When cubic SrTiO3 (space group Pm-3m) (+1.5% uniaxial strain along [111], other dimensions held) is calculated with rev-vdW-DF2 (remark: without LO-TO splitting), the highest Γ-point phonon frequency is 500 cm-1. When unstrained SrTiO3 (cubic perovskite, Pm-3m) is measured, the highest zone-centre phonon is 546 cm⁻¹ (earlier experimental reports). We ran DFT-PBEsol on beta-AgI (space group P63mc) (remark: without LO-TO splitting) and found that its highest Γ-point phonon frequency is 124 cm-1. In experiments on AgI (P63mc), the highest zone-centre phonon is 112 cm⁻¹ (nanostructure, Raman scattering). We ran PET-OMat-S+D3(BJ) (machine-learned potential) on t-tellurium (-1.5% biaxial strain in the (0001) plane) (remark: without LO-TO splitting) and found that its highest Γ-point phonon frequency is 134 cm-1. Experimentally, unstrained Te (crystalline tellurium, P3121) has a highest zone-centre phonon of 142 cm⁻¹ (Raman scattering). When LiAu2 (space group P-3m1, no. 164) is calculated with DFT-PBE (remark: without LO-TO splitting), the highest Γ-point phonon frequency is 398 cm-1. We ran PET-OMAD-S (machine-learned potential) on Ga7P2As5 (space group R3m, no. 160) (remark: without LO-TO splitting) and found that its highest Γ-point phonon frequency is 356 cm-1. When ordered Zr0.5Ti0.5Si0.5Ge0.5 (space group Pmm2, no. 25) is calculated with PET-MAD-S 1.6 (machine-learned potential) (remark: without LO-TO splitting), the highest Γ-point phonon frequency is 365 cm-1. When ordered Ge0.2Si0.8C (space group P3m1, no. 156) (on the lattice of SnSi4C5) is calculated with GFN1-xTB (tight binding) (remark: without LO-TO splitting), the highest Γ-point phonon frequency is 742 cm-1. We ran DFT-PBEsol on CuPt-ordered InGaSb2 (space group R3m) (at 8 GPa) (remark: without LO-TO splitting) and found that its highest Γ-point phonon frequency is 241 cm-1. We ran DFT-PBEsol on NbMnCoAl (space group F-43m, no. 216) (-1% biaxial strain in the (001) plane) (remark: without LO-TO splitting) and found that its highest Γ-point phonon frequency is 349 cm-1. We ran SevenNet-0 (machine-learned potential) on wurtzite InAs (space group P63mc) (+0.5% biaxial strain in the (0001) plane) (remark: without LO-TO splitting) and found that its highest Γ-point phonon frequency is 188 cm-1. As measured, InAs (P63mc) has a highest zone-centre phonon of 217.2 cm⁻¹ (nanostructure, 78 K, Raman scattering). We ran DFT-PBE on LiCNi3 (space group Pm-3m, no. 221) (remark: without LO-TO splitting) and found that its highest Γ-point phonon frequency is 605 cm-1. We ran PET-OMat-S+D3(BJ) (machine-learned potential) on S (space group P3121) (remark: without LO-TO splitting) and found that its highest Γ-point phonon frequency is 455 cm-1. Measurements on S (orthorhombic (rhombic), Fddd) find a highest zone-centre phonon of 477 cm⁻¹ (100 K, Raman-active Ag internal mode, Raman scattering). When PdPtNi6 (space group P4/mmm, no. 123) is calculated with PET-OMat-S (machine-learned potential) (remark: without LO-TO splitting), the highest Γ-point phonon frequency is 260 cm-1. We ran DFT-PBE on ordered Ga0.5Al0.5As0.5Sb0.5 (space group R3m, no. 160) (remark: without LO-TO splitting) and found that its highest Γ-point phonon frequency is 310 cm-1. We ran PET-MAD-S 1.6 (machine-learned potential) on ordered Cs0.5Rb0.5PbI3 (space group P4/mmm, no. 123) (remark: without LO-TO splitting) and found that its highest Γ-point phonon frequency is 123 cm-1. We ran DFT-PBE on Cr2FeRuN (space group P4/mmm, no. 123) (remark: without LO-TO splitting) and found that its highest Γ-point phonon frequency is 684 cm-1. We ran DFT (LDA) on AuCu3-type YSn3 (space group Pm-3m) (on the lattice of YPb3) (remark: without LO-TO splitting) and found that its highest Γ-point phonon frequency is 123 cm-1. When AuZn2 (space group I4/mmm) (+0.75% uniaxial strain along [110]) is calculated with PET-MAD-S 1.6 (machine-learned potential) (remark: without LO-TO splitting), the highest Γ-point phonon frequency is 171 cm-1. When ordered HgS0.5Se0.5 (space group P-4m2, no. 115) (+0.5% biaxial strain in the (001) plane) is calculated with DFT-PBE (remark: without LO-TO splitting), the highest Γ-point phonon frequency is 207 cm-1. When wurtzite AlSb (space group P63mc) (-1.5% biaxial strain in the (10-10) plane) is calculated with DFT-PBEsol (remark: without LO-TO splitting), the highest Γ-point phonon frequency is 329 cm-1. Measurements on unstrained AlSb (F-43m) find a highest zone-centre phonon of 319 cm⁻¹ (infrared reststrahlen reflectivity). When Mg10Al3Tl (space group Cm, no. 8) is calculated with PET-MAD-S 1.6 (machine-learned potential) (remark: without LO-TO splitting), the highest Γ-point phonon frequency is 316 cm-1. When InAlSb2 (space group P3m1) (-0.75% uniaxial strain along [11-20]) is calculated with DFT-PBEsol (remark: without LO-TO splitting), the highest Γ-point phonon frequency is 306 cm-1. We ran PET-MAD-S 1.6+D3(BJ) (machine-learned potential) on Na2CsScF6 (space group I4/m) (remark: without LO-TO splitting) and found that its highest Γ-point phonon frequency is 554 cm-1. When Ga2AlAs3 (space group P3m1, no. 156) (+3% biaxial strain in the (0001) plane) is calculated with PET-OMAD-S+D3(BJ) (machine-learned potential) (remark: without LO-TO splitting), the highest Γ-point phonon frequency is 361 cm-1.